Calculated properties

When TiSiO4 (C2) is calculated with rigid-ion Morse (force field), the V/N is 18.8 Å^3/atom.

In the lab, Ir (Fm-3m) shows a volume of 14.15 Å³/atom (diffraction). We ran DFT (LDA) on fcc Ir and found that its V/N is 13.8 Å^3/atom.

When Al4NPAs2 (Cm) is calculated with PET-OMat-S (machine-learned potential), the V/N is 18.9 Å^3/atom.

In experiments on CsCaCl3 (Pm-3m), the bulk modulus is 25.3 GPa (cubic perovskite, 290 K, high-pressure neutron powder diffraction). We ran DFT (LDA) on cubic perovskite CsCaCl3 and found that its K0 is 33 GPa.

We ran DFT (LDA) on NiSnBi2O8 (C2/m) and found that its V/N is 12.8 Å^3/atom.

We ran DFT-PBEsol on Mo3N2 (R-3m) and found that its DOS within ~0.2 eV of EF is 0.723 states/eV per atom.

We ran DFT-PBEsol on TiVO3 (R3c) (constrained to the CrVO3 lattice) and found that its average nearest-neighbor distance ⟨dNN⟩ is 1.934 Å and its mean distance d_avg of the 6 nearest atoms from the Ti site is 1.986 Å.

We ran DFT-PBE on TaSiC2 (P3m1) (biaxial ε∥ = +4.5%, (0001) plane) and found that its V/N is 13.2 Å^3/atom.

When an isolated sheet of GeSc2SeTe3 is calculated with MACE-MPA-0 (machine-learned potential), the mean in-plane stiffness (2D Young's modulus) is 81.45 N/m.

When Hf2ZrSi3N8 (P1) (biaxial ε∥ = +1%, (010) plane) is calculated with optB88-vdW, the orientationally averaged effective hole mass (harmonic average) is 1.364 m_e.

We ran DFT-PBEsol on ordered In0.2Al0.8P (R3m) and found that its electron effective mass is 0.33 m_e.

When CoRuAl2 (P4/mmm) (-1.5% axial strain in the [001] direction) is calculated with DFT-PBEsol, the frequency of the lowest Γ-point optical mode (negative values denote imaginary frequencies) is 183.7 cm-1.

We ran DFT (LDA) on cubic CsPbF3 (Pm-3m) (+1.5% biaxial strain in the (001) plane) and found that its strain energy is 3.944 meV atom⁻¹ and its direction-averaged in-plane stress σip (positive for tension) is 1.893 GPa.

When Ba4BiSb (I4mm) (-3% biaxial strain in the (001) plane, other dimensions held) is calculated with AM05, the strain energy is 14.46 meV atom⁻¹ and the direction-averaged in-plane stress σip (positive for tension) is -1.909 GPa.

When CdZn3O4 (P3m1) (+1.5% biaxial strain in the (0001) plane) is calculated with MACE-MPA-0 (machine-learned potential), the strain energy is 3.079 meV atom⁻¹ and the direction-averaged in-plane stress σip (positive for tension) is 2.405 GPa.

We ran optB88-vdW on 3R-MoS2 (R3m) (under 4 GPa) and found that its frequency of the lowest Γ-point optical mode (negative values denote imaginary frequencies) is 283.9 cm-1.

In experiments on LaCuGa3 (I4mm), the volume is 19.17 Å³/atom (293 K, diffraction). We ran PET-MAD-S 1.6 (machine-learned potential) on LaCuGa3 (I-4m2) and found that its V/N is 18.9 Å^3/atom.

We ran revPBE on rorisite (CaFCl) (+3.6% equibiaxial strain in (100), other strain components zero) and found that its electron effective mass is 0.83 m_e.

When WCrP2Cl2 (P-6m2) (under 1 GPa) is calculated with DFT (LDA), the theoretical band-gap energy is 0.00 eV.

When Li2TaNbO6 (R3) is calculated with revPBE, the orientationally averaged effective hole mass (harmonic average) is 1.978 m_e.

We ran r2SCAN+rVV10 on beta-H2CoO2 (biaxial ε∥ = -1%, (0001) plane) and found that its strain perpendicular to the (0001) plane is 0.883 %.

We ran DFT-PBE on Li2MnCoP2 (P-4m2) (+1% equibiaxial strain in (001), other strain components zero) and found that its DOS within ~0.2 eV of EF is 0.531 states/eV per atom, its strain energy is 1.773 meV atom⁻¹ and its direction-averaged in-plane stress σip (positive for tension) is 2.054 GPa.

We ran PET-OMAD-S (machine-learned potential) on Mg3Hg2ZnSe6 (P3m1) and found that its K0 is 49 GPa.

When Al2CS (P3m1) (-2.4% equibiaxial strain in (11-20), other strain components zero) is calculated with DFT-PBEsol, the electron effective mass is 0.36 m_e.

We ran DFT-PBE on Co2Ni2SiGe (Pm) (+0.75% axial strain in the [001] direction) and found that its DOS within ~0.4 eV of EF is 0.788 states/eV per atom, its strain energy is 0.412 meV atom⁻¹ and its axial stress under uniaxial loading (tensile positive) is 1.443 GPa.

When a sheet of SnWSe4 is calculated with WC, the electron work function is 5.23 eV.

We ran GLLB-SC on ordered CdS0.75Se0.25 (P-43m) (-2% axial strain in the [110] direction) and found that its orientationally averaged effective hole mass (harmonic average) is 0.353 m_e.

We ran DFT-PBE on ordered W0.5Mo0.5O3 (P4/mmm) (remark: doubtful: the gap is so narrow that the bands may be inverted) and found that its electron effective mass is 0.22 m_e.

When Mg0.5Zn0.5O (alloy) is measured, the band gap is 4.5 eV (film, metastable solid solution). We ran HSE06@PBE on MgZnO2 (P-4m2) (-2.4% biaxial strain in the (110) plane) and found that its theoretical band-gap energy is 3.59 eV.

We ran r2SCAN+D3(BJ) on HfPtTe4 (P2/m) and found that its DOS within ~0.2 eV of EF is 0.253 states/eV per atom.

When SeS2 (C2) (C2 ordered phase, 33% dissimilar pairs) is calculated with HSEsol (remark: doubtful: it includes the strain energy of another functional's geometry), the total energy with respect to the C2 configuration with 67% unlike-atom pairs is -12.06 meV atom⁻¹.

When a sheet of NbSeI2 (+1.2% biaxial strain in its plane) is calculated with DFT-PBEsol, the IP is 5.19 eV.